Task: estimate the r2SCAN+SOC result for CaTiIrGa intermetallic (F-43m, #216).
Answer: average volume per atom 16.6 Å³/atom

Task: estimate the PBEsol result for LaY2In6 intermetallic (P6/mmm, #191).
Answer: average volume per atom 25.3 Å³/atom

Q: What does HSE06 give for CdZn2Te3 (Imm2)?
A: The average volume per atom is 31.0 Å³/atom.

Q: What does r2SCAN give for sodium copper silver chloride (Na4CuAgCl6) (Cmmm, #65)?
A: The average volume per atom is 20.9 Å³/atom.

Task: estimate the PET-MAD-S 1.6 (machine-learned potential) result for C1 N4 Ti5 (I4/mmm, #139).
Answer: average volume per atom 9.7 Å³/atom

Task: estimate the MACE-MPA-0 (machine-learned potential) result for Sn4Bi2P (R-3m).
Answer: average volume per atom 29.3 Å³/atom

Task: estimate the PBEsol result for Zr2Pt2AlBi intermetallic (I-42d, #122).
Answer: average volume per atom 21.0 Å³/atom

Q: What does r2SCAN give for CaWO4 (calcium tungstate) (I41/a, #88)?
A: The average volume per atom is 13.1 Å³/atom.
Measurements on it find a volume of 13.04 Å³/atom (298 K, diffraction).